Computed values

Formula, Space group, System, experiment, Functional, Remark, Result
Fr4IrO4, "C2/m, #12", "neutral Fr vacancy (4-fold site), 36 atoms per supercell", -, mBEEF, not the ground state, net spin magnetic moment per cell 11 Bohr magnetons; largest on-site spin moment 1.547 Bohr magnetons
MnCo3, "P-6m2, #187", "(11-20) surface plane, 3.7 Å thick", -, DFT (r2SCAN), -, calculated band gap E_g 0.00 eV
HfV2B6, "P6/mmm, #191", "(10-10) surface plane, 4.6 Å thick", -, mBEEF, -, workfunction 5.50 eV
Ta5WC6, "C2/m, #12", "neutral Ta vacancy (site 3 of 3), pure-element reservoirs, 36-atom supercell", -, r2SCAN+SOC, doubtful, E_f 2.99 eV
FeSi-type ruthenium monosilicide, -, "Te at the Ru position, 1-in-16 replacement", undoped RuSi (P213): band gap = 0.26 eV (electrical transport), PBEsol0, doubtful, calculated largest gap near E_F 0.213 eV; calculated E_gap (HOMO-LUMO) 0.000 eV; net spin magnetic moment per cell 0.250 Bohr magnetons; largest on-site spin moment 0.109 Bohr magnetons
Mo, Pm-3n, "(001) surface, 3.1 Å film", "bulk Mo (Im-3m): band gap = 0 eV (a metal, no gap)", DFT (PBEsol), -, calculated band gap E_g 0.00 eV
SrSn2Te3, Pmc21, "(110) surface, 4.0 Å film", -, hybrid DFT (HSE06), -, calculated band gap E_g 1.83 eV
YNi4Ga6, P-6m2, -, -, DFT (r2SCAN), -, DOS within ~0.4 eV of E_F 0.367 states/eV per atom
body-centered cubic tantalum, -, "(311) surface plane, 3.5 Å thick", "Ta (bcc, Im-3m): mean surface energy = 2.9 J/m² (value for 0 K)", hybrid DFT (HSE06), doubtful: it includes the strain energy of another functional's geometry, surface energy per unit area 2.88 J/m²
ScPtAg, "P4/nmm, #129", "(001) surface plane, 8.7 Å thick", -, hybrid DFT (HSE06), -, workfunction 4.57 eV
FePt3, P4/mmm, "Mn substituting for Fe, 1 in 8", -, r2SCAN+rVV10, -, DOS within ~0.4 eV of E_F 0.689 states/eV per atom; spin polarization ratio near the Fermi energy -4.76 %; net spin magnetic moment per cell 0.171 Bohr magnetons; largest on-site spin moment 4.200 Bohr magnetons
Ti2HfMoC4, "C2/m, #12", "(010) surface plane, 7.7 Å thick", -, mBEEF, -, DOS within ~0.2 eV of E_F 0.364 states/eV per atom
Ga4Bi3SbS8, "R-3m, #166", -, -, hybrid DFT (HSE06), -, calculated band gap E_g 0.00 eV
Y2Pt3Pd3, "Pmmm, #47", "Ag at the Pt position (site 3 of 3), 1-in-12 replacement", -, hybrid DFT (HSE06), -, DOS within ~0.4 eV of E_F 0.363 states/eV per atom
YPdGe2, "P2_1/m, #11", -, -, optPBE-vdW, doubtful: it includes the strain energy of another functional's geometry, formation energy per atom -0.69 eV per atom
Rb2AgPS4, P-1, -, "band gap = 2.6 eV (298 K, diffuse reflectance)", rev-vdW-DF2, -, calculated minimum direct band gap 2.258 eV
La2IrRhB2N2, "P-4m2, #115", "(001) surface plane, 15.0 Å thick", -, optB88-vdW, -, workfunction 2.38 eV
WSeS (tungsten sulfoselenide), "P-6m2, #187", "neutral W-on-S antisite, 24 atoms per supercell", -, rev-vdW-DF2, -, net spin magnetic moment per cell 2.002 Bohr magnetons; largest on-site spin moment 1.252 Bohr magnetons
open-framework silicon (Si24), -, -, Si (Fd-3m): Debye temperature = 645 K (compiled low-temperature limit), DFT (r2SCAN), -, Θ_D (elastic) 584.0 K
La2Au3AgSi4, P-4m2, "neutral Ag-on-Au antisite (5-fold site), 30-atom cell", -, r2SCAN+rVV10, -, DOS within ~0.4 eV of E_F 0.308 states/eV per atom
MoCr2, "Fd-3m, #227", -, -, vdW-DF2, -, DOS within ~0.4 eV of E_F 1.347 states/eV per atom
Cs2BaCd2Te4, "P-1, #2", "I at the Te position (3-fold site), 1-in-12 replacement", -, vdW-DF3-opt1, doubtful: it includes the strain energy of another functional's geometry, ΔE_sub 0.11 eV
Ta2Au, "Fmmm, #69", -, -, BLYP, -, DOS within ~0.4 eV of E_F 0.654 states/eV per atom
CoAg3Cu2, "P3m1, #156", "(11-20) surface plane, 6.8 Å thick", -, DFT (r2SCAN), -, workfunction 4.22 eV
Ta3WRu2, "P4/mmm, #123", -, -, DFT (r2SCAN), -, formation energy per atom -0.33 eV per atom
K2BaThS4, "P2/m, #10", "Nb at the Th position, 1-in-4 replacement", -, hybrid DFT (HSE06), -, calculated E_gap (HOMO-LUMO) 1.891 eV; net spin magnetic moment per cell 1 Bohr magnetons; largest on-site spin moment 0.778 Bohr magnetons
CaLa2Pt2, P4/mbm, -, -, hybrid DFT (HSE06), -, DOS within ~0.2 eV of E_F 0.692 states/eV per atom
CsSbF4 (cesium tetrafluoroantimonate(III)), "C2, #5", "(100) surface plane, 3.8 Å thick", -, DFT (PBEsol), -, ionization potential (IP) 6.80 eV
NbNi2Sn, "Fm-3m, #225", "neutral Ni vacancy, pure-element reservoirs, 32-atom supercell", -, SevenNet-l3i5 (machine-learned potential), -, E_f 0.11 eV
Ta5Rh4Pt, "P4/mmm, #123", "(101) surface plane, 8.4 Å thick", -, DFT (r2SCAN), -, surface energy per unit area 2.77 J/m²
Co3In7, "Im-3m, #229", "neutral In vacancy (7-fold site), supercell size: 40 atoms, chemical potential limit: In-rich", -, PET-OMat-S (machine-learned potential), -, E_f 0.80 eV
CeSnS4, P4/mmm, -, -, MS1, doubtful: the cell and its end members may not have kept one structure, ΔH_mix relative to CeS2 (Fm-3m) and SnS2 (Fm-3m) 12.93 meV/atom